First-principles data

PBEsol gives Ta2GaC MAX phase (P63/mmc) an energy of formation of -0.6 eV/atom.

PBEsol gives cubic NbO₁₂Rb₄Ta₃ (No. 229) a shear modulus (Hill average) of 129.7 GPa, a Young's modulus (Hill average) of 319.1 GPa, an elastic constant C11 of 421.8 GPa, an elastic constant C12 of 84.68 GPa and an elastic constant C44 of 108.7 GPa.

r2SCAN predicts that BaHfAs2O8 (C2/m) has a longest distance from O to its first shell of neighbours of 1.702 Å.

PBEsol gives monoclinic AlCW₂ (No. 8) a density of states within about 0.4 eV of the Fermi level of 0.618 states/eV per atom and a highest zone-centre vibration of the computed cell of 727.3 cm⁻¹.

r2SCAN predicts that orthorhombic Au₂BaSe₄Si (No. 23) has a lowest optical phonon at the zone centre (negative if imaginary) of 28.22 cm⁻¹, a mean lattice thermal conductivity at 300 K of 0.856 W/(m K) and a mean lattice thermal conductivity at 300 K with a single isotope of each element of 0.867 W/(m K).

PET-OMAD-S (machine-learned potential) predicts that trigonal AgH₆Rb₂Rh (No. 164) has an energy of formation of -0.3 eV/atom.

Experiment gives PbZrO3 (Pbam) a volume of 14.25 Å³/atom (300 K, diffraction). PBEsol predicts that orthorhombic PZO (PbZrO₃) (No. 74) has a volume of 14 Å³/atom.

MACE-MPA-0 (machine-learned potential) predicts that rhombohedral HfNa₂O₆Te (No. 148) (remark: without LO-TO splitting) has a top optical phonon of 779 cm-1.

SevenNet-l3i5 (machine-learned potential) predicts that orthorhombic Si₄Ti₂VW (No. 25) has an energy of formation of -0.4 eV/atom.

r2SCAN gives monoclinic CNTaZr₂ (No. 5) a density of states within about 0.2 eV of the Fermi level of 0.320 states/eV per atom.

GW (G₀W₀@HSE06) gives monoclinic Cl₂FOP (No. 14) (pressurized to 2 GPa) a calculated smallest direct gap of 9.363 eV.

OFR2 gives Nb2PtAu (Cmmm) an energy of formation of -0.4 eV/atom.

rSCAN gives hexagonal AuGaZr (No. 194) a density of states within about 0.2 eV of the Fermi level of 0.734 states/eV per atom and an energy relative to the F-43m structure of 6.85 meV/atom.

r2SCAN gives monoclinic BeCd₂Te₃ (No. 9) a lowest optical phonon at the zone centre (negative if imaginary) of 36.65 cm⁻¹.

HSE06+D3 gives MgSnO2 (I4mm) a calculated smallest direct gap of 3.110 eV.

B3LYP predicts that trigonal CdHgSe₄Zn₂ (No. 156) (at the lattice parameters of CdHgZn₂S₄) has a calculated smallest direct gap of 1.694 eV.

PBEsol gives trigonal As₂In₃ (No. 164) a lowest optical phonon at the zone centre (negative if imaginary) of 58.69 cm⁻¹.

r2SCAN predicts that hexagonal Cr₃N (No. 187) (remark: doubtful; without LO-TO splitting) has a top optical phonon of 534 cm-1.

SCAN+rVV10 predicts that cubic N₃Y₄ (No. 221) has a volume of 17 Å³/atom.

PBEsol gives hexagonal As₂BaTi (No. 194) ((0001) in-plane biaxial strain of +3.6%) a lowest optical phonon at the zone centre (negative if imaginary) of 66.04 cm⁻¹.

PBEsol gives Ti2NiPdGa2 (P-6m2) (at 12 GPa) a volume of 13 Å³/atom.

When AlSb (F-43m) is measured, the volume is 28.86 Å³/atom (diffraction). SCAN+rVV10 gives AlSb (F-43m) a volume of 29 Å³/atom.

AM05 predicts that RuB2-type osmium diboride ((001) in-plane biaxial strain of +1%) has a density of states within about 0.2 eV of the Fermi level of 0.209 states/eV per atom, an energy relative to the unstrained cell of 3.776 meV/atom and a mean in-plane stress, positive in tension of 6.724 GPa.

vdW-DF-cx predicts that BBr3 (P63/m) (at 2 GPa) has a lowest optical phonon at the zone centre (negative if imaginary) of 50.42 cm⁻¹.